Calculated properties

LiLa2AuO2S2 (P-4m2, no. 115)
functional: HSE06
CBM effective mass: 0.36 mₑ

cubic CdS (F-43m, no. 216)
functional: HSE03
volume per atom: 25.7 Å³ per atom
lab value: volume = 24.81 Å³/atom (diffraction)

Hf2Zr6ON (Fm-3m), +1% uniaxial strain along [110]
functional: PBEsol
DOS within ~0.2 eV of E_F: 0.773 states/eV per atom
strain energy per atom: 1.059 meV atom⁻¹
uniaxial stress σ (positive in tension): 1.965 GPa

Cu2ZnPbS4 (I-42m)
functional: mBEEF
remark: doubtful: it includes the strain energy of another functional's geometry
E_f: -0.40 eV atom⁻¹